ilmenite CdSnO₃, (112̄0)-oriented surface, 8.2 Å film by AM05 → ionization energy 6.76 eV
InGaPSb in #160, (112̄0)-oriented surface, 8.5 Å film by PBEsol → ionization energy 4.88 eV
Al2PSb in P3m1, (11-20) surface, 6.1 Å film by PBE → ionization energy 5.17 eV
Sn₃PtSe₈ in #12, atomically thin sheet, 1 layer by LDA → ionization energy 5.99 eV
orthorhombic SnS in #62, (010)-oriented surface, 8.0 Å film by optB88-vdW → ionization energy 5.05 eV; vs measured: SnS (Pnma): ionisation energy = 4.71 eV (single crystal, 300 K, XPS)
ZrSe₂ in #14, (100)-oriented surface, 19.2 Å film by r2SCAN → ionization energy 5.81 eV; vs measured: ZrSe2 (P-3m1): ionisation energy = 6.12 eV (single crystal, (001) face, photoemission)
TiSiC₂ in #156, (112̄0)-oriented surface, 4.9 Å film by PBE → ionization energy 4.22 eV
ZnTe, (101̄0) surface slab, about 11 Å thick, with S for the outermost Te by PBE+D3 → ionization energy 5.51 eV
GaAlN2 in P3m1, (11-20) surface, 9.5 Å film by HSE06@PBE → ionization energy 6.69 eV
AlBP₂ in #156, (112̄0)-oriented surface, 10.5 Å film by HSE06@PBE → ionization energy 5.22 eV
InGaAlAs₃, (010) surface slab, about 10 Å thick ({100} on the underlying tetragonal axes), with P for the outermost As by PW91 → ionization energy 5.15 eV
Ga13C2, (0001) film, about 12 Å thick, with Al for the outermost Ga by PBEsol → ionization energy 3.55 eV
cotunnite-type CaH₂ in #62, (010)-oriented surface, 5.3 Å film by SCAN → ionization energy 4.76 eV
BiPO₄ in #63, (001)-oriented surface, 14.4 Å film by HSE06@PBE → ionization energy 8.25 eV
SnSiO4 in Cmmm, (010) surface, 13.0 Å film by PBEsol → ionization energy 7.33 eV
zinc-blende InP in #216, (110)-oriented surface, 12.5 Å film by PBEsol → ionization energy 5.19 eV; vs measured: ionisation energy = 5.69 eV ((110) face, photothreshold)
1T-HfS₂ in #164, atomically thin sheet, 1 layer by HSE06@PBE → ionization energy 6.90 eV
beta-Ge₃N₄, (0001)-oriented surface, 4.7 Å film by PBE+D3 → ionization energy 5.94 eV
α-cristobalite SiO2 in P41212, (001) surface, 6.8 Å film by LDA → ionization energy 8.17 eV; vs measured: SiO2 (amorphous): ionisation energy = 9.4 eV
MgZnO₂ in #156, (112̄0)-oriented surface, 4.9 Å film by PBE → ionization energy 5.69 eV
BiOBr, tin substitutional on bismuth in a sheet, 1 in 8 by PBE (remark: doubtful) → ionization energy 6.52 eV
HfSe₂ in #14, (001)-oriented surface, 9.7 Å film by PBE → ionization energy 5.24 eV
chalcopyrite CuTlSe₂, (110)-oriented surface, 6.2 Å film by HSE06 → ionization energy 5.47 eV
Si₂GeSn in #51, (100)-oriented surface, 6.0 Å film, hydrogen-capped by LDA → ionization energy 4.60 eV